Simulation summary

defect chalcopyrite CdIn2Te4 was studied in WC, where its mean atomic volume equals 34.2 Å³/atom. Measurements on CdIn2Te4 (I-4) find a volume of 34.10 Å³/atom (diffraction).
HfNbTi2O8 in Pmmm (-1.2% (001) biaxial strain) was studied in MACE-MPA-0 (machine-learned potential), where its mean atomic volume equals 11.5 Å³/atom.